Simulation summary

ThNF (R-3m)
functional: DFT (r2SCAN)
ρ: 8.52 g/cm^3
formation energy with respect to competing phases: 111 meV atom⁻¹
E_coh per atom: 6.87 eV/atom

Ni2CoAl (P4/mmm)
functional: DFT (r2SCAN)
V/N: 11.2 Å³/atom

Al3SbSe4 (C2/m)
functional: r2SCAN+rVV10
enthalpy of formation: -0.82 eV/atom

OsReThP2 (P4/nmm)
functional: DFT (r2SCAN)
magnetization M: 0.00 μB per atom

Tl2HgTe2 (Ibam)
functional: hybrid DFT (HSE06)
calculated bandgap energy: 0.50 eV

ZnRhLiSb (F-43m)
functional: DFT (r2SCAN)
calculated bandgap energy: 0.00 eV

ScFe4NaO8 (R3m)
functional: DFT (r2SCAN)
ρ: 4.40 g/cm^3
formation energy with respect to competing phases: 102 meV atom⁻¹
E_coh per atom: 5.32 eV/atom

Ba2MnSnO6 (R-3m)
functional: DFT (r2SCAN)
calculated bandgap energy: 2.09 eV

BiK2Cs (Fm-3m)
functional: HSEsol
magnetization M: 0.00 μB per atom

millerite (NiS) (R3m)
functional: DFT (r2SCAN)
ρ: 5.43 g/cm^3
formation energy with respect to competing phases: 32 meV atom⁻¹
E_coh per atom: 4.26 eV/atom
DOS at E_F: 0.38 per eV per atom
experiment: density 5.5 g/cm³ (millerite, given as specific gravity), cohesive energy 4.12 eV per atom (millerite)

BaFe2S3 (Cmcm)
functional: r2SCAN+rVV10
largest local moment: 3.04 μB
net magnetization: 0.00 T
min(E_non-FM) − E_FM: -195 meV per magnetic atom
experiment: ordered moment 1.29 μB (orthorhombic Cmcm spin ladder, for Fe, neutron diffraction)

TmAg4Al (Cmc21)
functional: DFT (r2SCAN)
remark: 4f moments left out
magnetization M: 0.00 μB per atom

TiZn2Ba2N4 (P42/mcm)
functional: hybrid DFT (HSE06)
calculated min. direct gap: 3.10 eV

Ra2BaTeS2 (P-3m1)
functional: the RPA on the volume (on PBEsol's orbitals)
V_0 (RPA): 37.71 Å³/atom

Cs7Sn2I8Br3 (P4/mmm)
functional: r2SCAN+rVV10
ρ: 4.65 g/cm^3
formation energy with respect to competing phases: 70 meV atom⁻¹
E_coh per atom: 2.87 eV/atom

ReGeAs (P21/m)
functional: DFT (r2SCAN)
enthalpy of formation: -0.05 eV/atom

RbCsO (R3m)
functional: DFT (r2SCAN)
enthalpy of formation: -1.07 eV/atom

ThCr2O6 (Fddd)
functional: r2SCAN+rVV10
enthalpy of formation: -2.81 eV/atom

LaAuIn (P-6m2)
functional: DFT (r2SCAN)
magnetization M: 0.00 μB per atom

Au5KRb (R-3m)
functional: DFT (r2SCAN)
ρ: 9.52 g/cm^3
formation energy with respect to competing phases: 34 meV atom⁻¹
E_coh per atom: 2.95 eV/atom
DOS at E_F: 0.20 per eV per atom

NiLi3H6 (R-3m)
functional: DFT (r2SCAN)
V/N: 7.9 Å³/atom

CsMnFeF6 (P41)
functional: DFT (r2SCAN)
enthalpy of formation: -2.88 eV/atom

CsLiCd2Te3 (P2221)
functional: r2SCAN+rVV10
calculated bandgap energy: 1.73 eV

SnZnY (P-6m2)
functional: DFT (r2SCAN)
V/N: 23.5 Å³/atom

Ir15Mo4U (R-3m)
functional: DFT (r2SCAN)
enthalpy of formation: -0.39 eV/atom

CsFe2Ni4Se2 (P4/mmm)
functional: DFT (PBE)
calculated bandgap energy: 0.00 eV

Mn4AsBr5 (I-4)
functional: r2SCAN+U+rVV10
enthalpy of formation: -0.88 eV/atom

AuRbF6 (R-3)
functional: r2SCAN+rVV10
bulk modulus: 24 GPa

Al4CoCe (Pmma)
functional: DFT (r2SCAN)
largest local moment: 0.91 μB
net magnetization: 0.12 T
magnitude of the spin polarisation of the Fermi-level density of states: 72 %
min(E_non-FM) − E_FM: 3 meV per magnetic atom

Cu3SbI6 (P31m)
functional: r2SCAN+rVV10
magnetization M: 0.00 μB per atom

PbLi2O2 (P21/m)
functional: DFT (r2SCAN)
ρ: 6.11 g/cm^3
formation energy with respect to competing phases: 33 meV atom⁻¹
E_coh per atom: 3.99 eV/atom

FeF4 (P21/c)
functional: r2SCANh
largest local moment: 3.10 μB
net magnetization: 0.00 T
min(E_non-FM) − E_FM: -21 meV per magnetic atom